| crystal | space group | system | theory | result | experiment |
|---|---|---|---|---|---|
| ordered PbS0.5Te0.5 | Pm, monoclinic | - | DFT (PBEsol) | cell volume per atom 30.9 Å3/atom | - |
| high quartz (silica) | - | - | MACE-MPA-0 (machine-learned potential) | cell volume per atom 14.0 Å3/atom | volume = 13.23 Å³/atom (diffraction) |
| Bi2AsPO8 | C2, monoclinic | cell parameters taken from Au2AsPO8 | DFT (PBE) | mean nearest-neighbour (NN) spacing 1.733 angstrom; ⟨d⟩ from the Bi site to its 4 NNs 2.276 angstrom | - |
| ScGaAs2 | P3m1 | at 4 GPa | DFT (PBE) | calculated E_gap 1.03 eV | - |